{"formula": "tetragonal Pd2La2PSbO2", "sg": "P4mm, no. 99", "xc": "SevenNet-0 (machine-learned potential)", "remark": "doubtful: it relaxed to a cell whose proportions differ from the given one's by over 8%", "volume [Å³/atom]": 19.8}
{"formula": "monoclinic intermetallic Sr8PtAu", "sg": "C2/m, no. 12", "xc": "r2SCAN", "volume [Å³/atom]": 47.5}
{"formula": "A15 Nb3Si", "sg": "Pm-3n", "case": "+2% biaxial strain in the (001) plane", "experiment": "unstrained Nb3Si (Pm-3m): volume 18.79 Å³/atom (diffraction)", "xc": "PET-OMAD-S (machine-learned potential)", "volume [Å³/atom]": 16.6}
{"formula": "monoclinic Zn2Cd3Se4Te", "sg": "Cm, no. 8", "case": "pressurized to 2 GPa", "xc": "HISS", "volume [Å³/atom]": 26.3}
{"formula": "Sc2NiZnSi2", "sg": "Pmm2", "xc": "r2SCAN", "volume [Å³/atom]": 15.8}
{"formula": "trigonal GaBNP", "sg": "P3m1, no. 156", "xc": "SevenNet-0 (machine-learned potential)", "volume [Å³/atom]": 12.4}
{"formula": "cubic intermetallic IrPt3", "sg": "Pm-3m, no. 221", "xc": "vdW-DF3-opt1", "volume [Å³/atom]": 15.0}
{"formula": "cubic In8P7As", "sg": "F-43m, no. 216", "xc": "r2SCAN+D4", "volume [Å³/atom]": 25.8}
{"formula": "Cs2AuCdI", "sg": "P4/nmm", "case": "at 2 GPa", "xc": "HSEsol+SOC", "volume [Å³/atom]": 37.7}
{"formula": "HfPtCu4", "sg": "F-43m", "xc": "PBEsol", "volume [Å³/atom]": 13.1}
{"formula": "tetragonal CaGeN", "sg": "P4/nmm, no. 129", "xc": "WC", "volume [Å³/atom]": 15.7}
{"formula": "hexagonal intermetallic PtNi5", "sg": "P-6m2, no. 187", "xc": "HSE06", "remark": "doubtful: the cell isn't fully relaxed", "volume [Å³/atom]": 12.4}
{"formula": "tetragonal intermetallic Cu2Al", "sg": "P4/nmm, no. 129", "xc": "HSE06", "volume [Å³/atom]": 13.7}
{"formula": "monoclinic intermetallic TaW2Nb", "sg": "C2/m, no. 12", "xc": "HISS", "volume [Å³/atom]": 16.6}
{"formula": "monoclinic intermetallic Ti2TaNbCu8", "sg": "C2/m, no. 12", "case": "+1% (010) biaxial strain", "xc": "r2SCAN", "volume [Å³/atom]": 13.4}
{"formula": "chalcopyrite InCuSe2", "sg": "I-42d, no. 122", "case": "+1.6% (110) biaxial strain", "experiment": "unstrained InCuSe2 (I-42d): volume 24.30 Å³/atom (293 K, diffraction)", "xc": "PBEsol", "volume [Å³/atom]": 24.5}
{"formula": "rhombohedral PbB2HfSe6", "sg": "R-3, no. 148", "xc": "r2SCAN", "volume [Å³/atom]": 25.3}
{"formula": "bcc Ta", "case": "-1.5% (111) biaxial strain", "experiment": "unstrained Ta (Im-3m): volume 18.06 Å³/atom (diffraction)", "xc": "HSE06", "volume [Å³/atom]": 17.8}
{"formula": "tetragonal intermetallic Mg2YZn4", "sg": "I4/mmm, no. 139", "xc": "r2SCAN+rVV10+SOC", "volume [Å³/atom]": 18.0}
{"formula": "orthorhombic ZnPb2SSe2", "sg": "Imm2, no. 44", "xc": "PBEsol", "volume [Å³/atom]": 24.0}
{"formula": "cubic thallium sodium iridium fluoride (Tl2NaIrF6)", "sg": "Fm-3m, no. 225", "xc": "r2SCAN", "volume [Å³/atom]": 15.4}
{"formula": "trigonal calcium gallium selenide (Ca2Ga2Se5)", "sg": "P-3m1, no. 164", "xc": "optPBE-vdW", "volume [Å³/atom]": 27.2}
{"formula": "tetragonal cobalt ruthenium palladium silicide (Co3RuPd4Si4)", "sg": "I-42m, no. 121", "xc": "r2SCAN", "volume [Å³/atom]": 13.1}
{"formula": "Cs2PtH4", "sg": "I4/mmm", "xc": "HSE06", "volume [Å³/atom]": 24.7}